DFT (PBEsol) run on B2 MgAg [Pm-3m] finished: density of states within about 0.4 eV of the Fermi level = 0.282 states/eV per atom, shear modulus (Hill average) = 31.64 GPa, Young's modulus (Hill average) = 83.02 GPa, elastic constant C11 = 91.01 GPa, elastic constant C12 = 64.83 GPa, elastic constant C44 = 56.31 GPa [lab value: C11 = 84 GPa (B2, single crystal, 298 K), C12 = 56.4 GPa (at 300 K, by ultrasonic pulse-echo, on a single crystal), C44 = 47.5 GPa (at 300 K, by ultrasonic pulse-echo, on a single crystal)]
DFT (PBEsol) run on B6O [R-3m], -3% biaxial strain in the (0001) plane (remark: without LO-TO splitting) finished: highest zone-center phonon = 1212 cm-1
PBEsol on HSE06 bands with spin–orbit coupling run on wurtzite OZn [P63mc], at 4 GPa finished: electron mobility at 300 K (mean over directions) = 284.8 cm²/(V s), electron mobility at 300 K (in the basal plane) = 309.3 cm²/(V s), electron mobility at 300 K (along c) = 235.9 cm²/(V s) [lab value: OZn (P63mc) at ambient pressure: electron mobility = 150 cm²/(V s) (in the basal plane), electron mobility = 167 cm²/(V s) (along c); OZn (wurtzite, P63mc) at ambient pressure: electron mobility = 200 cm²/(V s) (bulk)]
DFT (PBEsol) run on cubic BeHg3S4 [P-43m] (remark: doubtful) finished: formation energy = -0.36 eV/atom
DFT (PBEsol) run on L12 Cu3Pd finished: Poisson's ratio (Hill average) = 0.357, longitudinal speed of sound in a polycrystal = 5.017 km/s, transverse speed of sound in a polycrystal = 2.363 km/s, elastic Debye temperature = 344.0 K [lab value: Cu3Pd (disordered fcc (A1), Fm-3m): Debye temperature = 323 K (calorimetric)]
DFT (PBE) run on rock-salt NaCl [Fm-3m] finished: Poisson's ratio (Hill average) = 0.250, longitudinal speed of sound in a polycrystal = 4.511 km/s, transverse speed of sound in a polycrystal = 2.605 km/s, elastic Debye temperature = 301.9 K [lab value: Poisson's ratio = 0.26 (rocksalt), longitudinal speed of sound = 4.51 km/s (halite), transverse speed of sound = 2.59 km/s (halite, isotropic polycrystalline average), Debye temperature = 320 K (calorimetric, limit T to 0 K)]
MACE-MPA-0 (machine-learned potential) run on hexagonal close-packed Zr finished: volume = 23.5 Å³/atom [lab value: volume = 23.28 Å³/atom (diffraction)]
PET-OMAD-S (machine-learned potential) run on defect chalcopyrite Al2Se4Zn finished: elastic constant C44 = 37.47 GPa, Poisson's ratio (Hill average) = 0.233, longitudinal speed of sound in a polycrystal = 4.185 km/s, transverse speed of sound in a polycrystal = 2.469 km/s, elastic Debye temperature = 284.2 K
GFN1-xTB (tight binding) run on trigonal AlGaP2 [P3m1] (remark: without LO-TO splitting) finished: highest zone-center phonon = 370 cm-1
GW (G0W0 from PBE) run on rock-salt ClLi, -3% biaxial strain in the (110) plane finished: theoretical band gap = 8.98 eV [lab value: unstrained ClLi (rock salt, Fm-3m): band gap = 9.4 eV (mostly low-temperature values)]
DFT (LDA) run on rhombohedral KS2Y [R-3m] finished: volume = 24.0 Å³/atom [lab value: volume = 25.54 Å³/atom (293 K, diffraction)]
DFT (r2SCAN) run on NaCl-type SSc finished: resistivity at 300 K = 34.3 μΩ cm [lab value: resistivity = 20 μΩ cm (300 K)]
DFT (PBEsol) run on quartz (O2Si) [P3121], -1.2% biaxial strain in the (0001) plane finished: lowest optical phonon at the zone centre (negative if imaginary) = 124.6 cm⁻¹, mean lattice thermal conductivity at 300 K = 6.147 W/(m K), lattice thermal conductivity across the c axis at 300 K = 4.668 W/(m K), lattice thermal conductivity along the c axis at 300 K = 9.107 W/(m K), mean lattice thermal conductivity at 300 K with a single isotope of each element = 6.160 W/(m K) [lab value: unstrained O2Si (quartz, P3121): thermal conductivity = 9 W/(m K) (typical rounded value), thermal conductivity = 6.23 W/(m K) (single crystal, in the basal plane, 300 K), thermal conductivity = 12 W/(m K) (along c, 323 K)]
DFT (PBE) run on B2 CaCd [Pm-3m] finished: volume = 28.3 Å³/atom
DFT (r2SCAN) run on cubic AgAlCu [F-43m] (remark: without LO-TO splitting) finished: highest zone-center phonon = 238 cm-1
DFT (PBEsol) run on tetragonal MoNTi [I41md] finished: resistivity at 300 K = 95.3 μΩ cm
PET-OMAD-S (machine-learned potential) run on KYTe2 [R-3m] finished: formation energy = -1.40 eV/atom
PET-OMAD-S (machine-learned potential) run on ZrSnS4 [I-4] (remark: without LO-TO splitting) finished: highest zone-center phonon = 367 cm-1
PET-OMAD-S (machine-learned potential) run on LuAsO4 [I41/amd] finished: volume = 13.1 Å³/atom [lab value: volume = 12.53 Å³/atom (diffraction)]
Stillinger-Weber (force field) run on sphalerite SeZn, +0.8% biaxial strain in the (001) plane (remark: without LO-TO splitting) finished: highest zone-center phonon = 337 cm-1 [lab value: unstrained SeZn (zinc blende, F-43m): highest zone-centre phonon = 205 cm⁻¹ (powder, 300 K, Raman scattering)]
PET-OMat-S (machine-learned potential) run on rock-salt HfN, -0.8% uniaxial strain along [110] (remark: without LO-TO splitting) finished: highest zone-center phonon = 482 cm-1
DFT (PBE) run on WMoIrPt [Pmm2] finished: volume = 15.2 Å³/atom
DFT (PBEsol) run on trigonal CNNb4Si2 [P-3m1] finished: volume = 13.5 Å³/atom
BLYP run on rhombohedral CNZr2 [R3m] finished: volume = 16.4 Å³/atom
r²SCAN+SOC run on LaRu2 [P6/mmm] finished: density of states within about 0.2 eV of the Fermi level = 0.990 states/eV per atom, mean Fermi velocity = 3.421 10⁵ m/s
DFT (LDA) run on rock-salt CTa [Fm-3m], +1.6% biaxial strain in the (001) plane, other dimensions held finished: resistivity times mean free path, ρλ (in the basal plane) = 7.028 10⁻¹⁶ Ω m², resistivity times mean free path, ρλ (along c) = 7.026 10⁻¹⁶ Ω m², energy relative to the unstrained cell = 15.00 meV/atom, mean in-plane stress, positive in tension = 13.48 GPa
DFT (PBEsol) run on tetragonal CuMo2Pt [P4mm] finished: bulk modulus = 252 GPa
PBEsol+D3(BJ) run on rhombohedral Al2SSe [R3m] finished: formation energy = -0.74 eV/atom
GW (G0W0 from PBE) run on BeZnSeTe [P3m1], -1.5% biaxial strain in the (0001) plane finished: theoretical band gap = 2.52 eV
PET-OMAD-S (machine-learned potential) run on cubic PRu2 [Fm-3m] finished: longitudinal speed of sound in a polycrystal = 5.756 km/s, transverse speed of sound in a polycrystal = 2.582 km/s, elastic Debye temperature = 362.2 K
DFT (LDA) run on bcc Ta finished: density of states within about 0.4 eV of the Fermi level = 1.244 states/eV per atom
DFT (PBE) run on cubic In4NSb3 [P-43m] (remark: doubtful: it includes the strain energy of another functional's geometry) finished: energy of mixing from InSb and InN in the F-43m structure = 193.4 meV/atom